Calculated properties

Formula, Space group, experiment, Functional, RPA equilibrium volume [Å3/atom]
Ag1 Cs5 O2 Te1, "P4/mmm, No. 123", -, the RPA on the volume (on r2SCAN's orbitals), 38.47
Hg2 Mg1 Se3, "Imm2, No. 44", -, the RPA on the volume (on r2SCAN's orbitals), 27.88
magnesium tin nitride, "Pna2_1, No. 33", -, the RPA on the volume (on r2SCAN's orbitals), 13.86
sapphire (alumina), -, volume 8.48 Å³/atom (diffraction), the RPA on the volume (on r2SCAN's orbitals), 8.60